Cs5H23 [P3, trigonal] by HSE06 => calculated band gap 3.43 eV
Ba5Se3H2F10 [P1, triclinic] by evGW0 from r2SCAN => evGW0 direct band gap 3.55 eV
GaCrW4B2 [I4/mcm, tetragonal], no spin by r²SCAN => average volume per atom 12.3 Å³/atom
SnSr2 [Pnma, orthorhombic] by HSE06 => magnetic moment 0.00 μB per atom
Mn5Zn3O12 [P1, triclinic] by PBE => maximum local magnetic moment 3.59 μB, spontaneous magnetization 0.00 T, ferromagnetic stabilization energy relative to the lowest competing magnetic order -67 meV per magnetic atom
FeLi2SiO4 [Pmn2_1, orthorhombic] by r²SCAN => average volume per atom 10.2 Å³/atom; vs lab value: volume = 10.44 Å³/atom (diffraction)
Lu4W3Mo3O24 [P1] by r²SCAN => mass per unit volume 7.24 g/cm3, signed distance to the hull of all other phases (positive above) 1 meV per atom, atomization energy per atom 6.48 eV per atom
VBeB2 [Cmcm] by r²SCAN => magnetic moment 0.00 μB per atom
MgIn2S4 [Imma] by r²SCAN => modulus of rigidity (G) 29 GPa, Young's modulus E 78 GPa
Co5Be2B [I4/mmm] by r²SCAN => formation energy from the elements -0.02 eV per atom
Mg2Ca3B14 [I4/mmm, tetragonal], no spin by r²SCAN => modulus of rigidity (G) 86 GPa, Young's modulus E 207 GPa
LiB2F7 [C2/m, monoclinic] by r²SCAN => magnetic moment 0.00 μB per atom
FeIrSi [P-62m] by r²SCAN => calculated band gap 0.00 eV
Nd2SiO4S [P2/c] by PBE => average volume per atom 15.9 Å³/atom
ZrCuSiAs-type LaMnAsO [P4/nmm] by r²SCAN => calculated minimum direct band gap 1.25 eV; vs lab value: band gap = 1.1 eV (ZrCuSiAs type, approximate value)
CaLiN [P4_2/mmc, tetragonal] by r²SCAN => mass per unit volume 2.21 g/cm3, atomization energy per atom 3.58 eV per atom